Computed values

Calculations on PtV3 (Fm-3m, no. 225) with DFT-PBE yield a ΔHf of -0.3 eV atom⁻¹.
Calculations on ZrLi2S3 (C2/m, no. 12) with DFT-PBE yield a calculated Eg (direct) of 1.48 eV.
Calculations on TlI (I4_1/a, no. 88) with r2SCAN+rVV10 yield a mass density of 7.27 g/cm³, a formation energy with respect to competing phases of 36 meV atom⁻¹ and an atomisation energy per atom of 2.59 eV atom⁻¹. When TlI (Cmcm) is measured, the cohesive energy is 2.1 eV per atom. When TlI (yellow, Cmcm) is measured, the density is 7.09 g/cm³.
With r2SCAN+rVV10, we obtain for CrLiTe2 (P-3m1, no. 164) a mean atomic volume of 23 Å³/atom.
Calculations on AlCo2Si2 (P-3m1, no. 164) with DFT (r2SCAN) yield a ΔHf of -0.5 eV atom⁻¹.
With DFT-PBE, we obtain for Pt2HoGe2 (P4/nmm, no. 129) a bulk elastic modulus of 120 GPa.
With DFT-PBE, we obtain for CsTe (Pnma, no. 62) a mass density of 4.05 g/cm³, a formation energy with respect to competing phases of 45 meV atom⁻¹, an atomisation energy per atom of 2.42 eV atom⁻¹ and a N(EF) of 0.13 per eV per atom.
With r2SCAN+D4, we obtain for (C4H8O4)Cl2 (P-1, no. 2) a mass density of 1.65 g/cm³ and a formation energy with respect to competing phases of 105 meV atom⁻¹.
Calculations on PtCoF6 (R-3, no. 148) with r2SCAN+U yield a mean atomic volume of 12 Å³/atom. Experiment gives it a volume of 12.46 Å³/atom (diffraction).
With r2SCAN+U fit to orders, we obtain for FeKO2 (Pna2_1, no. 33) (transition: Néel) a paramagnetic Curie temperature θp by total-energy mapping of magnetic orders of -1331 K, a magnon band width W_mag (fit to spin configurations) of 130 meV and a magnon velocity from energy mapping of 40.4 km s⁻¹.
With r2SCANh, we obtain for Cu3Li5S4 (P-42m, no. 111) a ΔHf of -1.0 eV atom⁻¹.
With DFT (r2SCAN), we obtain for CrNb2B6 (P6/mmm, no. 191) a bulk elastic modulus of 264 GPa.
With hybrid DFT (HSE06), we obtain for TiSeS2 (P2_1/m, no. 11) a ΔHf of -1.0 eV atom⁻¹.
With DFT (r2SCAN), we obtain for Bi3Cs13F4 (Im-3m, no. 229) a bulk elastic modulus of 12 GPa.
With DFT (r2SCAN), we obtain for Lu2Re2Si2C (C2/m) a net magnetization of 0.0 Bohr magnetons per atom.
Calculations on CdLiCsTe2 (I-4m2, no. 119) with r2SCAN+rVV10 yield a frequency of the most intense infrared-active mode of 278 cm⁻¹, a maximum IR mode intensity of 277 km/mol per formula unit, a volume-normalised total infrared band strength of 3.97 km/mol per Å³, a fraction of the total IR intensity in the strongest line of 42 % and an ω_max(Γ) without LO-TO splitting of 279 cm⁻¹.
With DFT (r2SCAN), we obtain for Ir2NiTh3 (Cmcm, no. 63) (no spin) a ΔHf of -0.9 eV atom⁻¹.
With r2SCAN+rVV10, we obtain for CuPbO2 (P4/nmm, no. 129) a calculated VBM–CBM gap of 0.0 eV.
Calculations on Sc3FeAl3Si2 (P-62m) with DFT-PBE yield a calculated VBM–CBM gap of 0.0 eV.
With DFT (r2SCAN), we obtain for half-Heusler GaPtTa a calculated VBM–CBM gap of 1.3 eV.
Calculations on IrLaSi (P6_3/mmc, no. 194) with DFT-PBE yield a mass density of 9.06 g/cm³, a formation energy with respect to competing phases of 61 meV atom⁻¹, an atomisation energy per atom of 6.30 eV atom⁻¹ and a N(EF) of 0.79 per eV per atom.
Calculations on K2RuTaO6 (Fm-3m) with r2SCAN+rVV10 yield a Js of 0.00 T, a spin polarization ratio at the Fermi energy (absolute value) of 0.0 % and an energy advantage of parallel spin alignment over the best alternative arrangement of -154.2 meV per magnetic atom.
Calculations on K3Er2Sb3 (Cmcm) with DFT (r2SCAN) yield a ΔHf of -0.8 eV atom⁻¹.
With DFT (r2SCAN), we obtain for ScBa2NaO4 (P4/mmm, no. 123) a mass density of 4.52 g/cm³, a formation energy with respect to competing phases of 151 meV atom⁻¹ and an atomisation energy per atom of 5.35 eV atom⁻¹.
With r2SCAN+rVV10, we obtain for CdPbO2 (P3_121, no. 152) a mean atomic volume of 17 Å³/atom.
With DD-r2SCANH with spin-orbit coupling, we obtain for tetragonal GaAgS2 a DD-r²SCANH direct–fundamental gap difference Eg,dir − Eg of 0.00 eV.
With DFT-PBE, we obtain for SnAl4Pt2Sr (P4mm, no. 99) a net magnetization of 0.0 Bohr magnetons per atom.
Calculations on MnIrPtZn (P4mm) with DFT (r2SCAN) yield a mean atomic volume of 14 Å³/atom.
Calculations on Mo2NaO4 (Pnma, no. 62) with r2SCAN+rVV10 yield a mass density of 6.42 g/cm³, a formation energy with respect to competing phases of 52 meV atom⁻¹, an atomisation energy per atom of 5.54 eV atom⁻¹ and a N(EF) of 0.07 per eV per atom.
With hybrid DFT (HSE06), we obtain for Tl2Cd3C4N8 (C2/m, no. 12) a calculated VBM–CBM gap of 2.4 eV.
Calculations on MoLiO2 (C2/m, no. 12) with r2SCAN+U yield an elastic shear modulus of 45 GPa and a Young's modulus of 118 GPa.
With hybrid DFT (HSE06), we obtain for YCs3F6 (P-1, no. 2) a calculated Eg (direct) of 8.28 eV.